Calculated properties

Formula, Space group, Case, Functional, Result, observed
tetragonal CCl2OPt, #81, species: CO, r²SCAN+D4, decomposition energy per CO released 1.46 eV per molecule; first-stage gravimetric CO release capacity 9.5 %, -
orthorhombic CeCoSi2, #63, -, PBE, atomic volume 16.8 Å3/atom, -
cubic Cl3Mg3P, #221, start: HSE06, G0W0 from HSE06, minimum direct G0W0 band gap (HSE06 starting point) 4.59 eV; difference between the lowest direct and fundamental band gaps (E_dir − Eg) from G₀W₀ on top of HSE06 0.03 eV, -
rhombohedral MnNi2Zn2, #166, -, r2SCAN, E_f -0.23 eV per atom, -
orthorhombic BaO6Pa2, #62, -, r²SCANh, computed bandgap energy 4.38 eV, -
tetragonal FeLiS2, #122, -, r²SCAN+rVV10, computed bandgap energy 1.28 eV, -
monoclinic HfLi2O5V2, #12, -, r2SCAN, max. atomic moment 1.99 μ_B; saturation magnetic polarisation Js 0.00 T; energy advantage of parallel spin alignment over the best alternative arrangement -287 meV per magnetic atom, -
orthorhombic AlAs2AuK2, #72, -, r2SCAN, theoretical density 5.04 g cm⁻³; ΔE vs. competing phases 107 meV atom⁻¹; cohesive energy Ec 2.95 eV per atom, -
cubic BiRh2Y, #225, -, r2SCAN, atomic volume 19.1 Å3/atom, -
rhombohedral BrOY, #166, -, r2SCAN, net spin moment 0.00 Bohr magnetons per atom, -
rhombohedral Bi2I2O8Th3, #166, -, HSE06, computed direct band gap 3.40 eV, -
MgMnVTe3, P-6c2, "double counting: following, kelvin: 600", PBEsol+DMFT at 600 K, share of the density of states projected onto magnetic ions at the poorer gap edge in dynamical mean-field theory (0 if there is no gap or a wide band sets it) 37 %, -
monoclinic AlO9P3, #15, -, r2SCAN, E_f -2.54 eV per atom, -
orthorhombic InTh, #63, -, PBEsol, net spin moment 0.00 Bohr magnetons per atom, -
cubic AuHfIn, #216, -, r2SCAN, atomic volume 22.1 Å3/atom, -
orthorhombic F3KTi, #62, transition: Néel, "r²SCAN+U fit to orders, Monte Carlo", T_N from exchange constants fitted to spin-configuration energies 19 K, -
rhombohedral F5Lu3SSe, #160, -, r²SCAN+rVV10, E_f -3.65 eV per atom, -
monoclinic Fe6Ga6Ti, #12, -, r2SCAN, E_f -0.19 eV per atom, -
Ba3GaSb3, Pnma, -, HSE06, computed direct band gap 0.83 eV, -
half-Heusler NiSnZr, -, -, PBE, atomic volume 19.4 Å3/atom, volume = 18.91 Å³/atom (diffraction)
tetragonal O5Tl4W, #82, -, r2SCAN, E_f -1.34 eV per atom, -
rhombohedral Bi2Cu4S5, #166, -, r2SCAN, theoretical density 6.29 g cm⁻³; ΔE vs. competing phases 59 meV atom⁻¹; cohesive energy Ec 3.44 eV per atom, -
monoclinic Cr2KO4, #11, -, r²SCAN+U, atomic volume 13.3 Å3/atom, -
tetragonal CdCu2HfTe4, #111, -, r2SCAN, computed direct band gap 1.79 eV; computed SOC-corrected band gap 1.73 eV, -
quadruple perovskite CaCr4Cu3O12, -, -, r2SCAN, atomic volume 9.4 Å3/atom, -
monoclinic B2Ca3F4O4, #5, -, r²SCAN+rVV10, theoretical density 3.03 g cm⁻³; ΔE vs. competing phases 69 meV atom⁻¹; cohesive energy Ec 6.14 eV per atom, -
trigonal Ag2FeKO8V2, #147, -, r²SCAN+U, E_f -1.84 eV per atom, -
orthorhombic BeO2Zn, #26, -, PBE, net spin moment 0.00 Bohr magnetons per atom, -
orthorhombic P2S8, #20, -, r²SCAN+D4, net spin moment 0.00 Bohr magnetons per atom, -
rhombohedral BrCu, #160, -, PBE+D3, computed direct band gap 0.75 eV, "BrCu (zinc blende, F-43m): band gap = 2.91 eV (300 K)"
monoclinic BFO4S, #9, start: r²SCAN, GW (G0W0 from r²SCAN), computed bandgap energy 11.02 eV, -
tetragonal BrI4K4Rb, #87, -, r²SCAN+rVV10, atomic volume 42.5 Å3/atom, -